Computed values

Calculations on ScHf2Zn9 in C2/m with DFT-LDA yield an electronic DOS in a window of about ±0.4 eV centered on the Fermi energy of 0.636 states/eV per atom.
Calculations on a 2D sheet of SiTe in #5 (thickness of 2 layers) with rVV10 yield a theoretical smallest direct gap of 0.459 eV.
Calculations on CoRhSi2Sr2 in #115 with MACE-MPA-0 (machine-learned potential) yield a bulk modulus of 39 GPa.
With v2-sregTM, we obtain for Ga substituting for In (site 2 of 2) in AuAg15In4 in P4/mmm (1 in 8) an electronic DOS in a window of about ±0.4 eV centered on the Fermi energy of 0.307 states/eV per atom.
With DFT-LDA, we obtain for Rb4AuICl2 in P2/m a theoretical largest gap near EF of 3.043 eV and a theoretical E_LUMO − E_HOMO of 3.043 eV.
With TASK, we obtain for a film with its surfaces parallel to the (100) planes of Al2BP3 (~7 Å thick, indexed on the ordered crystal's axes) an electron affinity of 4.40 eV.
With GGA-PBEsol, we obtain for Cd2ZnSe3 in P3m1 a theoretical largest gap near EF of 0.551 eV and a theoretical E_LUMO − E_HOMO of 0.551 eV. In experiments on Cd2ZnSe3 (alloy, P63mc), the band gap is 1.99 eV (295 K, photoluminescence).
With MACE-MPA-0 (machine-learned potential), we obtain for B3PAsSb in Cm an arithmetic mean of the Voigt and Reuss shear moduli of 61.12 GPa, a Young's modulus (Voigt–Reuss–Hill average) of 160.6 GPa, a Poisson's ratio (Hill) of 0.314, a HV (empirical estimate) of 9.230 GPa, a polycrystalline longitudinal sound velocity of 6.740 km s⁻¹ and a speed of sound (shear waves, polycrystal) of 3.512 km s⁻¹.
Calculations on Ag4Au in #139 with GGA-PBEsol yield an electronic DOS in a window of about ±0.2 eV centered on the Fermi energy of 0.245 states/eV per atom.
Calculations on Ga-site vanadium in chalcopyrite CuGaSe2 (site fraction 1/8) with GGA-PBEsol yield a ΔE_sub of 0.66 eV.
Calculations on Cu5Pt7 in #12 with r²SCAN yield a shortest interatomic contact of 2.650 Å.
Calculations on ordered In0.375Ga0.625P0.625As0.375 in #25 with DFT-LDA yield a theoretical largest gap near EF of 0.477 eV and a theoretical E_LUMO − E_HOMO of 0.477 eV.